Computed values

Crystal, Space group, Case, Method, Remark, Result, lab value
β-Y2Si2O7, C2/m, "Sr substituting for Y, 1 in 6", DD-RSH-CAM, -, computed widest gap near the Fermi level 5.878 eV; computed gap between filled and empty levels 1.582 eV; net spin moment of the cell 1 μB; largest spin moment on one atom 0.371 μB, -
In2GaP3, "P21, monoclinic", "Cd_In (site 2 of 2), site fraction 1/8", DFT-HSE06, -, computed widest gap near the Fermi level 1.365 eV; computed gap between filled and empty levels 0.000 eV, -
K2YScTe4, P2/m, "neutral Y vacancy, 32-atom cell", DFT-HSE06, -, computed widest gap near the Fermi level 1.434 eV; computed gap between filled and empty levels 0.000 eV; largest spin moment on one atom 0.420 μB, -
AgH2SO5, "P-1, triclinic", "V_Ag^{0} (site 2 of 2), 36 atoms/cell", DFT-HSE06, "doubtful: the cells may be in different spin or electronic states, so their differences needn't come from the stated change", computed widest gap near the Fermi level 4.226 eV, -
Y6RuI10, "P-1, triclinic", -, DFT (LDA), -, computed widest gap near the Fermi level 1.336 eV; computed gap between filled and empty levels 0.173 eV, -
ordered Cs1.5Rb0.5KBi, "P3m1, trigonal", "Na_Rb, site fraction 1/4", DFT-HSE06, -, computed widest gap near the Fermi level 0.408 eV; computed gap between filled and empty levels 0.408 eV, -
AuAsS4, "P-1, triclinic", "P_S (site 1 of 4), site fraction 1/24", rVV10, -, computed widest gap near the Fermi level 0.294 eV; computed gap between filled and empty levels 0.000 eV, -
WO3, "P-421m, tetragonal", "Au_W, site fraction 1/8", DFT-HSE06, "doubtful: the moment doesn't fit the electron count, so bands are partly filled on this k-mesh", computed widest gap near the Fermi level 1.260 eV; computed gap between filled and empty levels 0.000 eV; net spin moment of the cell 0.500 μB; largest spin moment on one atom 0.092 μB, undoped WO3 (P21/c): band gap 2.7 eV (indirect)
Pb2Cd2SnSe5, "C2/m, monoclinic", "Sn_Se^{0} (next to 6 Pb), 30 atoms/cell", DFT-HSE06, -, computed widest gap near the Fermi level 0.324 eV; computed gap between filled and empty levels 0.000 eV; largest spin moment on one atom 0.390 μB, -
Zn2BiVO6, P-1, "Cd substituting for Bi, 1 in 4", vdW-DF-cx, -, computed widest gap near the Fermi level 2.761 eV; computed gap between filled and empty levels 0.069 eV, "undoped Zn2BiVO6 (P-1): band gap 2.4 eV (powder, diffuse reflectance)"
alpha-SrUO4, -, -, M06-SX, -, computed widest gap near the Fermi level 4.202 eV; computed gap between filled and empty levels 4.202 eV, -
Ba2HgS3, "Pnma, orthorhombic", -, DFT-PBEsol, -, computed widest gap near the Fermi level 1.438 eV; computed gap between filled and empty levels 1.438 eV, -